{"compound": "trigonal Al₃AsP₂", "space_group": "P3m1", "method": "PBE", "remark": "without LO-TO splitting", "highest Γ-point phonon frequency [cm⁻¹]": 426}
{"compound": "tetragonal gadolinium gold antimonide (GdAuSb₂)", "space_group": "P4/nmm", "method": "MACE-MPA-0 (machine-learned potential)", "elastic stiffness constant C44 [GPa]": 39.44}
{"compound": "PtSeTe", "space_group": "P3m1", "system": "at 1.5 GPa", "method": "vdW-DF2", "remark": "doubtful: it relaxed to a cell whose proportions differ from the given one's by over 8%", "density of states within about 0.2 eV of the Fermi energy [states/eV per atom]": 0.331, "mean carrier speed at the Fermi energy [10⁵ m/s]": 4.309}
{"compound": "orthorhombic ordered AlP₀.₇₅As₀.₂₅", "space_group": "Amm2", "method": "PBEsol+D3(BJ)", "enthalpy of formation [eV atom⁻¹]": -0.47}
{"compound": "rhombohedral scandium aluminum oxide (ScAlO₃)", "space_group": "R3m", "method": "MACE-MPA-0 (machine-learned potential)", "lowest optical-branch frequency at the BZ center (negative for an imaginary mode) [cm⁻¹]": 192.1}
{"compound": "tetragonal strontium niobium lead oxide (Sr₂NbPbO₆)", "space_group": "P4/mmm", "method": "PBE", "enthalpy of formation [eV atom⁻¹]": -2.24}
{"compound": "indium aluminum gallium selenide (In₃Al₂GaSe₆)", "system": "ultrathin sheet, uniaxial strain ε_xx = +1.5%, x ∥ shortest lattice vector", "method": "HSE06@PBE", "theoretical electronic band gap [eV]": 2.27}
{"compound": "orthorhombic Ag₃PS₄", "space_group": "Pmn2₁", "system": "+3.6% equibiaxial strain in (001)", "method": "r²SCAN", "remark": "doubtful", "energy relative to the unstrained structure [meV/atom]": 13.81}
{"compound": "rhombohedral ordered Ge₀.₂₅Si₀.₇₅", "space_group": "R3m", "system": "+3% (0001) biaxial strain, out-of-plane dimension fixed", "method": "PBE", "remark": "without LO-TO splitting", "highest Γ-point phonon frequency [cm⁻¹]": 456, "experiment": "Ge0.25Si0.75 (diamond-type random alloy, Fd-3m): highest zone-centre phonon 502 cm⁻¹ (film, 300 K, Raman scattering)"}
{"compound": "tetragonal ordered Cd₀.₅Hg₀.₅Se", "space_group": "P4̄m2", "method": "PBEsol", "average volume per atom [A^3/atom]": 28.6}
{"compound": "L10 FeNi", "space_group": "P4/mmm", "system": "+0.5% axial strain in the [100] direction", "method": "LDA (VWN)", "density of states within about 0.2 eV of the Fermi energy [states/eV per atom]": 0.704, "mean carrier speed at the Fermi energy [10⁵ m/s]": 4.199, "spin polarization ratio near the Fermi energy [%]": -21.89, "maximum spin magnetic moment on a single atom [μB]": 2.468, "experiment": "unstrained FeNi (alloy, Fm-3m): ordered moment 2.6 μB (for Fe, neutron diffuse scattering)"}
{"compound": "monoclinic O₆Si₂Sn", "space_group": "C2/c", "system": "+0.5% equibiaxial strain in (100)", "method": "rigid-ion Morse (force field)", "energy relative to the unstrained structure [meV/atom]": 0.521, "average of the two in-plane principal stresses (tension taken as positive) [GPa]": 1.360}
{"compound": "Sr2ZrTiO6", "space_group": "P4/mmm", "system": "at 6 GPa", "method": "PBE0", "theoretical min. direct gap [eV]": 4.793}
{"compound": "trigonal CsInMoO₈W", "space_group": "P3m1", "method": "PBE", "average volume per atom [A^3/atom]": 21.6}
{"compound": "orthorhombic Nb-Ru-Cu-Al compound Nb₂Ru₄CuAl₃", "space_group": "Amm2", "method": "PBE", "theoretical electronic band gap [eV]": 0.00}
{"compound": "cubic sodium manganese hydride (NaMnH₃)", "space_group": "Pm3̄m", "method": "PBEsol", "remark": "not the ground state", "aggregate shear-wave velocity V_S [km s⁻¹]": 3.608, "Debye temperature from elastic constants [K]": 550.3}
{"compound": "hexagonal lutetium aluminum carbide (LuAl₃C₃)", "space_group": "P6₃/mmc", "method": "optB88-vdW", "remark": "doubtful: it includes the strain energy of another functional's geometry", "enthalpy of formation [eV atom⁻¹]": -0.51}
{"compound": "ordered PbS₀.₅Se₀.₅", "system": "ultrathin sheet, in-plane uniaxial ε = -2%, ⊥ shortest lattice translation", "method": "HSE06@PBE", "theoretical electronic band gap [eV]": 1.67}
{"compound": "tetragonal potassium scandium zirconium oxide (KScZr₂O₆)", "space_group": "P4/mmm", "method": "LDA", "theoretical electronic band gap [eV]": 1.60}
{"compound": "trigonal As₂Ga₂InP", "space_group": "P3m1", "method": "PBEsol", "enthalpy of formation [eV atom⁻¹]": -0.26}
{"compound": "cubic cesium titanium chloride (Cs₂TiCl₆)", "space_group": "Fm3̄m", "system": "at 4.5 GPa", "method": "TASK", "CBM effective mass [m_0]": 2.37}
{"compound": "Mn3ZnC", "space_group": "Pm-3m", "system": "no spin", "method": "RPBE", "theoretical electronic band gap [eV]": 0.00}
{"compound": "SiO2", "space_group": "Fddd", "system": "+1.2% uniaxial strain along [001]", "method": "non-SCC DFTB (tight binding)", "energy relative to the unstrained structure [meV/atom]": 0.573, "uniaxial stress σ (positive in tension) [GPa]": 1.201}
{"compound": "MnAl3O6", "space_group": "R3", "method": "PBE", "crystal density [g/cc]": 4.207, "average nearest-neighbor distance [angstrom]": 1.890, "unit-cell edge length a [angstrom]": 4.885, "c [angstrom]": 13.28, "average nearest-neighbor distance at the 6-coordinate Mn site [angstrom]": 2.033}